DFT results

| Compound | Symmetry | Case | Functional | Remark | Result | experiment |
|---|---|---|---|---|---|---|
| NaHg2GaS4 | C2 | - | PET-OMat-S (machine-learned potential) | - | volume per atom 25 Å³ per atom | - |
| Ca5Pb4Al | P4/mmm | - | r²SCAN | doubtful: the k-mesh, or the interpolation on it, may be too coarse | unit-cell parameter a 3.734 angstrom; c 20.74 angstrom | - |
| C12H8O4S4 | C222_1 | ε_biax = +1.2% in the (001) plane | rVV10 | - | volume per atom 11 Å³ per atom | unstrained C12H8O4S4 (C2221): volume = 11.22 Å³/atom (293 K, diffraction) |
| Cr5Ni3 | Cmmm | - | LDA | - | electronic DOS in a window of about ±0.2 eV centered on the Fermi energy 1.014 states/eV per atom | - |
| chalcopyrite zinc germanium arsenide | - | - | MACE-MPA-0 (machine-learned potential) | - | volume per atom 23 Å³ per atom | volume = 22.40 Å³/atom (diffraction) |
| CrRuIrGa | R3m | - | PBEsol | - | isotropic shear modulus μ (Hill approximation) 132.3 GPa; VRH Young's modulus 339.3 GPa; C11 452.9 GPa; C12 176.9 GPa; C13 151.4 GPa; C33 474.1 GPa | - |
| Sc3C | R-3c | - | PBEsol | - | electronic DOS in a window of about ±0.2 eV centered on the Fermi energy 1.374 states/eV per atom | - |
| Au2PbGa2 | P63/mmc | - | HSE06 | - | ΔE_f -0.2 eV per atom | - |